C4H8ClNO2S in P21/c
functional: r2SCAN+rVV10
atomic volume: 10 Å³ per atom
measured: volume = 10.75 Å³/atom (173 K, diffraction)

Yb₂NpO₆ (ytterbium neptunium oxide) in P4₂/mnm
functional: r2SCAN+U
atomic volume: 14 Å³ per atom

Ga1 N2 S1 Sc4 in P-6m2
functional: r²SCAN
atomic volume: 15 Å³ per atom

Ca3ScRh8 in R3m
functional: r²SCAN
atomic volume: 17 Å³ per atom

Mn-Rh compound MnRh in Cmmm
functional: r²SCAN
atomic volume: 14 Å³ per atom
measured: MnRh (Pm-3m): volume = 14.10 Å³/atom (diffraction)

PdZn2Al in P4/mmm
functional: r²SCAN
atomic volume: 14 Å³ per atom

CsPrS₂ (cesium praseodymium sulfide) in P6₃/mmc
functional: r2SCAN+rVV10
atomic volume: 31 Å³ per atom

Ca₃Pd₂As₄ (calcium palladium arsenide) in C2/m
functional: r²SCAN
atomic volume: 21 Å³ per atom